First-principles data

At the CHGNet 0.3.0 (machine-learned potential) level, PtAg (P4/nmm) shows a volume of 16.7 Å³ per atom.
In experiments on KTe (P63/mmc), the volume is 42.70 Å³/atom (diffraction). According to DFT-r2SCAN, KTe (P6_3/mmc) has a volume of 42.1 Å³ per atom.
According to SevenNet-l3i5 (machine-learned potential), Ir3Se2Te4 (C2/m) has a volume of 23.0 Å³ per atom.
According to PET-OMat-S (machine-learned potential), LaMnFeSi2 (I-4m2) has a volume of 16.8 Å³ per atom.